Calculated properties

| Formula | Symmetry | System | lab value | Theory | Result |
|---|---|---|---|---|---|
| PbTiO$_{3}$ | P4mm, No. 99 | - | volume = 12.68 Å³/atom (298 K, diffraction) | LDA | V/N 12.0 Å³ per atom |
| epsilon-TaN | P$\bar{6}$2m, No. 189 | +1.5% biaxial strain in the (10-10) plane, other dimensions held | - | r2SCAN+rVV10 | density of electronic states g(E) within roughly 0.2 eV on either side of the Fermi level 0.090 states/eV per atom |